According to DFT (PBEsol), LiZnPTe4 (I-4) has a lowest zone-center optical phonon frequency (negative if imaginary) of 30.73 1/cm. According to HSE06@PBE, Tl2ClI (Amm2) has a calculated direct band gap of 2.257 eV. At the DFT (PBEsol) level, NaZnO4 (P2/m, monoclinic) (remark: doubtful: the average over energy may be far from the value at the Fermi level itself, and can even change the other way) shows an average DOS within approximately ±0.2 eV of the Fermi level of 0.742 states/eV per atom. According to PBE+D3, Li2CdPb (Fm-3m, cubic) (remark: without LO-TO splitting) has a maximum zone-center phonon frequency (no LO-TO splitting) of 280 1/cm. At the RPBE level, SiC (P-6m2, hexagonal) shows an atomic volume of 9.4 Å³/atom. When SiC (R3m) is measured, the volume is 10.33 Å³/atom (diffraction). According to DFT (PBEsol), monoclinic ZrO2 (+2% axial strain in the [001] direction) has a d_max from Zr to its first coordination shell of 2.276 Å and a mean lateral strain ε_lat of -0.466 %. According to PBE+D3(BJ), ordered HfS0.5Se1.5 (P3m1, trigonal) has a bulk elastic modulus of 37 GPa. At the PET-OMat-S (machine-learned potential) level, CdCoSe2 (R3m) (remark: without LO-TO splitting) shows a maximum zone-center phonon frequency (no LO-TO splitting) of 226 1/cm. According to HSE06 hybrid DFT, HfSi3O8 (C2) has a calculated electronic band gap of 6.89 eV. According to DFT (PBE), CsCuH4SO5 (Cm) has an average electron effective mass of 1.06 m₀. At the HSE06@PBE level, GeSiO4 (C2221) (+2% uniaxial strain along [001]) shows a calculated electronic band gap of 6.32 eV. According to DFT (PBEsol), SbBN2 (R3m, rhombohedral) ((0001) biaxial strain, ε = -0.8%) has an ε⊥ (normal to the (0001) plane) of 0.127 %.